DFT results

## hexagonal O1 Zn1 (P6_422)
PBE+D3(BJ) results
atomic volume: 10.9 Å^3/atom
observed: O1 Zn1 (P63mc): volume = 11.90 Å³/atom (293 K, diffraction)

## Sc2InB2N5 (Immm)
DFT-r2SCAN results
atomic volume: 10.0 Å^3/atom

## SrBaHf2O6 (P4/mmm), -1% uniaxial strain along [110]
DFT (LDA) results
atomic volume: 13.6 Å^3/atom

## trigonal ordered Mg0.25Cd0.25Zn0.5O (P3m1), uniaxial strain ε = -1% along [1-100]
DFT-PBEsol results
atomic volume: 12.8 Å^3/atom

## trigonal C3 Ta2 Zr1 (P-3m1), uniaxial strain ε = +1.6% along [0001]
PET-OMAD-S (machine-learned potential) results
atomic volume: 11.5 Å^3/atom

## LaScO3 (P3m1)
MACE-MPA-0 (machine-learned potential) results
atomic volume: 13.9 Å^3/atom
observed: LaScO3 (Pnma): volume = 13.31 Å³/atom (diffraction)

## orthorhombic Ge1 O6 Si2 (C222), biaxial ε_∥ = +3%, (001) plane
DFT-PBEsol results
atomic volume: 14.9 Å^3/atom

## Co3Pt2Cu3 (P4mm), -3% biaxial strain in the (001) plane
SevenNet-l3i5 (machine-learned potential) results
atomic volume: 12.2 Å^3/atom

## orthorhombic Bi1 P1 Se4 (Cmcm)
DFT-r2SCAN results
atomic volume: 31.2 Å^3/atom

## tetragonal ordered SnSr0.5Ca0.5Ti2O6 (I4/mmm)
DFT (LDA) results
atomic volume: 11.4 Å^3/atom

## thortveitite-type Cd2As2O7
PET-OMat-S+D3(BJ) (machine-learned potential) results
atomic volume: 14.1 Å^3/atom
observed: volume = 13.55 Å³/atom (293 K, diffraction)

## CdAl2SnO6 (P-3m1), +0.75% biaxial strain in the (0001) plane
rev-vdW-DF2 results
atomic volume: 11.7 Å^3/atom

## hexagonal NiTe, biaxial ε_∥ = -0.5%, (0001) plane
MACE-MPA-0 (machine-learned potential) results
atomic volume: 18.6 Å^3/atom
observed: unstrained NiTe (P63/mmc): volume = 18.15 Å³/atom (diffraction)

## cubic B1 La1 Rh3 (Pm-3m)
SevenNet-l3i5 (machine-learned potential) results
atomic volume: 15.8 Å^3/atom
observed: volume = 15.42 Å³/atom (diffraction)

## In1 N1
PET-OMAD-S+D3(BJ) (machine-learned potential) results
atomic volume: 15.2 Å^3/atom
observed: volume = 15.39 Å³/atom (diffraction)

## hexagonal Hg1 La2 (P6_3/mmc)
DFT-PBEsol results
atomic volume: 29.8 Å^3/atom

## tetragonal Ca1 Mn1 Si1 (P4/nmm)
DFT-PBEsol results
atomic volume: 19.1 Å^3/atom
observed: volume = 20.81 Å³/atom (diffraction)

## cubic perovskite BaMoO3 (Pm-3m), -2% biaxial strain in the (110) plane
DFT-PBEsol results
atomic volume: 12.7 Å^3/atom

## tetragonal Fe2 Pd1 (I4/mmm)
DFT-PBEsol results
atomic volume: 12.6 Å^3/atom

## rhombohedral B2 Ba2 Hg1 O6 (R-3m), pressurized to 5 GPa
DFT-PBE results
atomic volume: 13.8 Å^3/atom

## orthorhombic Cd2 Se1 Te2 Zn1 (Imm2)
DFT-r2SCAN results
atomic volume: 30.8 Å^3/atom

## hexagonal close-packed Cd
PET-OMat-S (machine-learned potential) results
remark: doubtful: it relaxed to a cell whose proportions differ from the given one's by over 8%
atomic volume: 22.7 Å^3/atom
observed: volume = 21.59 Å³/atom (diffraction)

## PbCdSe2 (Cm)
PET-OMAD-S (machine-learned potential) results
atomic volume: 25.2 Å^3/atom

## cubic Ni4 Sb4 Y1 Yb3 (P-43m), pressurized to 12 GPa
DFT-PBEsol results
atomic volume: 18.5 Å^3/atom

## GaBSb2 (P3m1)
revPBE results
atomic volume: 24.8 Å^3/atom

## tetragonal MoB, biaxial ε_∥ = +2%, (100) plane
PET-OMAD-S (machine-learned potential) results
atomic volume: 10.4 Å^3/atom
observed: unstrained MoB (I41/amd): volume = 10.23 Å³/atom (diffraction)

## monoclinic Ge1 N4 Si2 (Pm), biaxial ε_∥ = -1%, (001) plane
GFN1-xTB (tight binding) results
atomic volume: 11.7 Å^3/atom

## rock-salt GaTe (Fm-3m)
PBE+D3(BJ) results
atomic volume: 24.5 Å^3/atom
observed: GaTe (C2/m): volume = 29.94 Å³/atom (diffraction)

## Ta2WCrP4 (P3m1)
SevenNet-l3i5 (machine-learned potential) results
atomic volume: 14.9 Å^3/atom

## WMoO6 (Imma), +2.4% uniaxial strain along [001]
PET-OMAD-S (machine-learned potential) results
atomic volume: 14.2 Å^3/atom

## orthorhombic ZnGeN2 (Pna2_1)
DFT-PBE results
atomic volume: 11.8 Å^3/atom
observed: volume = 11.40 Å³/atom (diffraction)

## monoclinic Ag1 Cu3 Ni2 (Pm)
DFT (LDA) results
atomic volume: 11.5 Å^3/atom